First-principles data

Q: What does r²SCAN give for BeCd4S5 (space group I-4, no. 82) (pressurized to 1 GPa)?
A: The lowest optical phonon at the zone centre (negative if imaginary) is 62.21 cm⁻¹, the mean electronic relative permittivity is 5.456, the long-wavelength refractive index (mean over directions) is 2.336 and the birefringence (extraordinary less ordinary index) is 0.009.

In the lab, TiIr3 (Pm-3m) shows a volume of 14.36 Å³/atom (diffraction).
Task: estimate the LDA result for L12 TiIr3 (space group Pm-3m).
Answer: volume 13.9 Å³ per atom

Task: estimate the PET-OMat-S (machine-learned potential) result for MgZn2WAs4 (space group I-42m).
Answer: energy of formation 0.01 eV per atom

When Pt3Al (P4/mbm) is measured, the formation enthalpy is -280 kJ/mol (quoted from the de Boer 1988 and Pretorius 1991 compilations).
Task: estimate the GGA-PBEsol result for Pt3Al (space group I4/mcm).
Answer: energy of formation -0.72 eV per atom

Task: estimate the SG4 result for Rb2KTeH (space group P4/mmm, no. 123) ([100] axis strained uniaxially by +1%).
Answer: volume 33.2 Å³ per atom

Task: estimate the HSE06 result for Cd6SeS3Te2 (space group C2) (+1.2% shear strain between [100] and [010]).
Answer: calculated band gap 1.39 eV

When HfB (phase not stated) is measured, the formation enthalpy is -47 kcal/mol (298 K).
Task: estimate the revTPSS result for HfB (space group Cmcm, no. 63) (remark: doubtful: it includes the strain energy of another functional's geometry).
Answer: energy of formation -0.82 eV per atom

Q: What does GGA-PBEsol give for K3AuSeS (space group R3c)?
A: The static permittivity is 6.9.

Task: estimate the PET-OMat-S (machine-learned potential) result for Ba2Se2S (space group P-1, no. 2).
Answer: shear modulus (Hill average) 16.35 GPa, Young's modulus (Hill average) 42.49 GPa, highest zone-centre vibration of the computed cell 239.6 cm⁻¹, Poisson's ratio (Hill average) 0.299, longitudinal speed of sound in a polycrystal 3.544 km/s and transverse speed of sound in a polycrystal 1.896 km/s

Task: estimate the r²SCAN result for Mg4Hg2Te3S3 (space group P1, no. 1).
Answer: lowest optical phonon at the zone centre (negative if imaginary) 28.45 cm⁻¹, mean electronic relative permittivity 5.867 and long-wavelength refractive index (mean over directions) 2.422

Measurements on WS2 (P63/mmc) find a band gap of 1.49 eV (scanning tunnelling spectroscopy).
Task: estimate the LC-ωPBE result for 2H-WS2.
Answer: calculated band gap 5.39 eV

Task: estimate the HSE06 result for AuSn2In (space group P4/mmm) (remark: doubtful).
Answer: mean Fermi velocity 11.63 10⁵ m/s